First-principles data

Crystal  Space group  Case  Method  Remark  Result  observed
B2Se2ClF  Amm2  -  SevenNet-l3i5+D3(BJ) (machine-learned potential)  -  volume 24.6 Å³ per atom  -
HfPdAgSn  F-43m  -  PET-OMat-S (machine-learned potential)  -  elastic stiffness coefficient c11 114.5 GPa; elastic stiffness coefficient c12 124.9 GPa; elastic stiffness coefficient c44 50.65 GPa  -
In₂Al₂NSb₃  P3m1, No. 156  -  PET-OMAD-S (machine-learned potential)  -  ΔEf 0.13 eV atom⁻¹  -
BaSrCu2S2F2  P4mm  -  optB86b-vdW  -  hole effective mass (harmonic mean over directions) 0.941 m0  -
CaSnSeO₆  P312, No. 149  -  SevenNet-l3i5 (machine-learned potential)  -  ΔEf -1.55 eV atom⁻¹  -
HfTaGaC  P-3m1, No. 164  -  GGA-PBEsol  -  volume 14.9 Å³ per atom  -
Hg₄SnPb₃S₄  P3m1, No. 156  -  r2SCAN meta-GGA  -  volume 28.4 Å³ per atom  -
Cd₃HgSSe₃  Pm, No. 6  -  PET-MAD-S 1.6 (machine-learned potential)  -  shear modulus (VRH average) 14.91 GPa; polycrystalline Young's modulus (Hill) 40.67 GPa; highest Γ-point phonon frequency of the simulation cell 258.3 cm⁻¹; mixing enthalpy with respect to Pm Cd₄SSe₃ and Pm Hg₄SSe₃ 6.519 meV/atom; Hill-averaged Poisson ratio 0.364; polycrystalline P-wave velocity 3.426 km s⁻¹  -
Hf2SnSSe5  P3m1  -  DFT-LDA  -  computed VBM–CBM gap 0.27 eV  -
BaZrN2  P4/nmm  at 12 GPa  HSE06 hybrid DFT  -  computed VBM–CBM gap 1.92 eV  BaZrN2 (P4/nmm) at ambient pressure: band gap = 1.97 eV (polycrystal, optical absorption edge)
TiW₂  I4/mmm, No. 139  -  GGA-PBEsol  -  volume 15.6 Å³ per atom  -
La₂TeS  R-3m, No. 166  -  GGA-PBEsol  -  elastic stiffness coefficient c13 58.38 GPa; elastic stiffness coefficient c33 104.7 GPa; elastic stiffness coefficient c44 59.00 GPa; directionally averaged bare plasma frequency 2.372 eV; ab-plane unscreened plasma frequency 2.762 eV; orientation-averaged ρλ product 39.72 10⁻¹⁶ Ω m²  -
SrCd₃O₄  Pm-3m, No. 221  -  MACE-MPA-0 (machine-learned potential)  -  ΔEf -1.55 eV atom⁻¹  -
HfZrCS  P-6m2  -  r2SCAN meta-GGA  -  a 3.403 Å; c 12.11 Å; mass density 8.577 g/cm3; average nearest-neighbor distance ⟨dNN⟩ 2.393 Å  -
Na2Fe2OSe2  I4/mmm  -  GGA-PBEsol  -  ΔEf -0.75 eV atom⁻¹  -
Ba₂AgCuBi₂  P-6m2, No. 187  -  MS2  doubtful: it includes the strain energy of another functional's geometry  ΔEf -0.62 eV atom⁻¹  -
Ti2Nb2C3N  Cmmm  -  GGA-PBEsol  -  ΔEf -1.00 eV atom⁻¹  -
Ti₂Mo₂Cu  I4/mmm, No. 139  -  GGA-PBEsol  without LO-TO splitting  top zone-centre optical mode 281 cm⁻¹  -
As₂OSeS  P1, No. 1  -2.4% equibiaxial strain in (010)  r²SCAN+D3(BJ)  -  softest optical mode frequency at q = 0 (negative if unstable) 51.89 cm⁻¹  -
chalcopyrite AGS  I-42d, No. 122  +1.2% uniaxial strain parallel to [110]  r2SCAN meta-GGA  without LO-TO splitting  top zone-centre optical mode 360 cm⁻¹  unstrained AgGaS2 (I-42d): highest zone-centre phonon = 368.3 cm⁻¹ (E(TO) mode)
Al₂B₄As₃Sb₃  P3m1, No. 156  -  GGA-PBEsol  -  shear modulus (VRH average) 62.65 GPa; polycrystalline Young's modulus (Hill) 153.4 GPa; elastic stiffness coefficient c11 183.4 GPa; elastic stiffness coefficient c12 44.40 GPa; elastic stiffness coefficient c13 40.35 GPa  -
RbKP₂F₈  C2, No. 5  -  r2SCAN meta-GGA  -  softest optical mode frequency at q = 0 (negative if unstable) 52.80 cm⁻¹; average high-frequency dielectric constant 2.045; long-wavelength index of refraction (isotropic average) 1.430  -
HfPtS₂Se₂  P-3m1, No. 164  -  HSE12  -  computed minimum direct energy gap 2.041 eV  -
AuBSe₂  I-42d, No. 122  -  SOGGA11  -  softest optical mode frequency at q = 0 (negative if unstable) -29.67 cm⁻¹  -
nickel monosilicide  Pmmn, No. 59  -  r2SCAN meta-GGA  -  softest optical mode frequency at q = 0 (negative if unstable) 185.6 cm⁻¹  -
chalcopyrite zinc tin diphosphide  -  -0.8% uniaxial strain parallel to [001]  PET-OMat-S (machine-learned potential)  -  volume 23.2 Å³ per atom  -
BeAg₂GeS₄  I-42m, No. 121  -  PET-OMAD-S (machine-learned potential)  -  shear modulus (VRH average) 29.17 GPa; polycrystalline Young's modulus (Hill) 77.32 GPa; elastic stiffness coefficient c11 88.15 GPa; elastic stiffness coefficient c12 60.89 GPa; elastic stiffness coefficient c13 62.42 GPa; elastic stiffness coefficient c33 125.0 GPa  -
Mg2SiO4  I-42d  -  AM05  -  ΔE (vs. Fd-3m phase) -7.27 meV/atom  -
MgS  Pmmn  -  GGA-PBEsol  without LO-TO splitting  top zone-centre optical mode 417 cm⁻¹  MgS (Fm-3m): highest zone-centre phonon = 240 cm⁻¹ (infrared spectroscopy)
BeCN₂  I-42d, No. 122  under an applied pressure of 6 GPa  GGA-PBEsol  without LO-TO splitting  top zone-centre optical mode 2198 cm⁻¹  -
Ca₂Au  Cmce, No. 64  +1% uniaxial strain parallel to [100]  HSE06 hybrid DFT  without LO-TO splitting  top zone-centre optical mode 174 cm⁻¹  -
Y₄RuNi  I422, No. 97  -  BLYP  -  DOS within ~0.4 eV of EF 1.169 states/eV per atom  -